DFT results

Q: What does LDA give for alpha-AgGaO2 (space group R-3m) (+0.8% uniaxial strain along [0001]) (remark: doubtful)?
A: The hole effective mass m_h* harmonically averaged over directions is 0.608 m₀.

Task: estimate the HSE06+D3 result for CO2 (space group Pbcn) (at a pressure of 4 GPa).
Answer: longest C bond length in the first coordination shell 1.160 Å and ΔV/V_0 -22.54 %

Q: What does r2SCAN give for La4PtSe3 (space group Cmmm) (-0.5% [010] uniaxial strain)?
A: The lattice parameter a is 8.727 Å, the length of lattice vector b is 12.35 Å, the unit-cell edge length c is 4.240 Å, the density ρ is 7.179 g cm⁻³, the mean nearest-neighbour distance is 3.007 Å and the shortest bond length from Se to its first coordination sphere is 3.042 Å.

Q: What does revPBE0 give for Cd2Ge2As3P (space group C2)?
A: The theoretical bandgap energy is 1.40 eV.

Task: estimate the DD-RSH-CAM result for Sn2PtS6 (space group P-3m1).
Answer: theoretical bandgap energy 1.65 eV

Q: What does PBEsol give for NbCo2Pb (space group Fm-3m)?
A: The magnetic moment per atom is 0.40 μB/atom.

Q: What does HSE06 give for Sr3MoO6 (space group C2/m) (at 20 GPa)?
A: The theoretical lowest direct band-gap energy E_dir is 4.182 eV and the median of the optical transition energies is 10.17 eV.

Q: What does HSE06 give for MgZnBiSbN4 (space group Pc)?
A: The theoretical bandgap energy is 1.66 eV.

Task: estimate the LDA result for ScMnNi4 (space group F-43m) (remark: doubtful: it includes the strain energy of another functional's geometry).
Answer: formation energy -0.23 eV atom⁻¹

Task: estimate the PBEsol result for Cs2NaCoC6N6 (space group Fm-3m) (biaxial ε_∥ = +3.6%, (001) plane).
Answer: total energy per atom referenced to zero strain 7.274 meV per atom and half-trace of the in-plane stress tensor (compression negative) 1.531 GPa

Q: What does r2SCAN+D4 give for CdAl2C (space group P63/mmc)?
A: The volume per atom is 14.2 Å^3/atom.

Q: What does r2SCAN give for Mn4N (space group Pm-3m) (biaxial ε_∥ = +3%, (110) plane) (remark: doubtful)?
A: The volume per atom is 13.2 Å^3/atom.
In experiments on unstrained Mn4N (Pm-3m), the volume is 11.57 Å³/atom (diffraction).

Task: estimate the PBEsol result for Sr2Ca2AsBiO (space group I4mm) (remark: doubtful).
Answer: hole effective mass m_h* harmonically averaged over directions 0.258 m₀

Task: estimate the rSCAN result for VCo2Sn (space group Fm-3m).
Answer: N(E) within ~0.2 eV of E_F 0.810 states/eV per atom, average v_F 1.802 10⁵ m/s, electron spin polarization in an energy window around E_F 99.99 % and largest on-site spin moment 1.145 Bohr magnetons

Task: estimate the rMGGAC result for CdPb3SSe3 (space group Amm2) (ordered Amm2 structure).
Answer: strong-absorption onset (α = 10 μm⁻¹) 2.123 eV, reflectivity at 589 nm 39.04 %, RI at 589 nm 4.286, extinction coefficient κ (λ = 589 nm) 0.427, RI at 193 nm 1.071 and extinction coefficient κ (λ = 193 nm) 1.644

Task: estimate the SCAN+rVV10 result for YFe2C6 (space group P-31m) (remark: doubtful: the cell's symmetry or starting geometry may have kept it from a lower structure).
Answer: formation energy 1.16 eV atom⁻¹

Task: estimate the PBEsol result for Sr2NiTeO6 (space group Immm) (all spins aligned parallel).
Answer: magnetic moment per atom 0.19 μB/atom

Q: What does SevenNet-l3i5 (machine-learned potential) give for BaSrCu2Se2F2 (space group P4mm) (remark: without LO-TO splitting)?
A: The highest Γ-point phonon frequency is 267 1/cm.

Task: estimate the BEEF-vdW result for SbTe3 (space group Cmcm).
Answer: N(E) within ~0.2 eV of E_F 0.529 states/eV per atom

Q: What does optB86b-vdW give for Ti4Ga3Al (space group Pmm2) (remark: doubtful: it includes the strain energy of another functional's geometry)?
A: The formation energy is -0.44 eV atom⁻¹.

Q: What does r2SCAN give for CaZrO3 (space group R-3c)?
A: The theoretical bandgap energy is 4.44 eV.

Task: estimate the PBEsol result for Ru2NiAl2 (space group I4mm).
Answer: formation energy -0.41 eV atom⁻¹

Task: estimate the M06-HF result for C14H4S12 (space group P-1) (+2% [010] uniaxial strain).
Answer: theoretical bandgap energy 7.09 eV

Task: estimate the r2SCAN+SOC result for BaRh2Sn (space group P6_3/mmc) (-3% (10-10) biaxial strain, out-of-plane dimension fixed) (remark: doubtful).
Answer: N(E) within ~0.2 eV of E_F 0.498 states/eV per atom

Q: What does HSE06 give for K3TeO3F3 (space group R3) (biaxial ε_∥ = +1.5%, (0001) plane)?
A: The relative change in the (0001) interplanar spacing is -1.792 %.

Task: estimate the TASK result for Al2CuInO5 (space group P3m1) (on the lattice of Sc2CuInO5).
Answer: N(E) within ~0.2 eV of E_F 0.326 states/eV per atom and largest on-site spin moment 0.097 Bohr magnetons

Q: What does rVV10 give for alpha-tetrathiafulvalene (C6H4S4)?
A: The theoretical bandgap energy is 1.22 eV.

Task: estimate the HISS result for Sr6AlGaO2 (space group P4/mmm) (ordered, space group P4/mmm, 33% unlike pairs).
Answer: N(E) within ~0.4 eV of E_F 0.572 states/eV per atom

Q: What does HSE06 give for MgCd2Zn2O5 (space group Cm)?
A: The conduction-band effective mass is 0.24 m₀.

Q: What does PET-OMat-S (machine-learned potential) give for cubic CdS (space group F-43m)?
A: The volume per atom is 26.1 Å^3/atom.
Measurements on it find a volume of 24.81 Å³/atom (diffraction).

Task: estimate the HSE06 result for Ga4SiC4 (space group P6_3mc) (biaxial ε_∥ = +1.5%, (0001) plane).
Answer: theoretical bandgap energy 1.68 eV

Task: estimate the optB88-vdW result for PbLaN (space group P4/nmm).
Answer: lowest q = 0 optical phonon frequency ν_opt (minus sign if imaginary) 36.02 1/cm